## MgCd2P2 [P-3m1]
WC results
average volume per atom: 20.3 Å³/atom

## TiZnNi6 [Cmmm]
r²SCAN results
average volume per atom: 11.2 Å³/atom

## TiSiC2 [P-4m2], [110] axis strained by -1.5%, remaining dimensions unchanged
PET-MAD-S 1.6 (machine-learned potential) results
total energy per atom referenced to zero strain: 2.069 meV atom⁻¹
applied uniaxial stress (σ > 0 for tension): -3.863 GPa

## Ca4GaSb [P4/mmm]
GGA-PBEsol results
density of states within about 0.2 eV of the Fermi energy: 0.424 states/eV per atom
polycrystalline shear modulus in the Voigt-Reuss-Hill approximation: 19.31 GPa
modulus of elasticity (Hill average): 48.33 GPa
C11: 54.42 GPa
C12: 27.38 GPa
C13: 15.05 GPa

## TiSi2C3 [P3m1]
LDA results
directionally averaged hole effective mass (harmonic mean): 0.721 m0

## B1 indium nitride, ε_[110] = +1.5%, uniaxial
GGA-PBEsol results
remark: without LO-TO splitting
highest phonon wavenumber at q = 0 (without LO–TO splitting): 298 1/cm
lab value: InN (F-43m): highest zone-centre phonon = 457 cm⁻¹ (film, Raman scattering)

## Pb3CdSe4 [R-3m]
r²SCAN results
average volume per atom: 27.7 Å³/atom

## AgGaGeSe4 [I-4]
PET-OMat-S (machine-learned potential) results
bulk modulus K: 30 GPa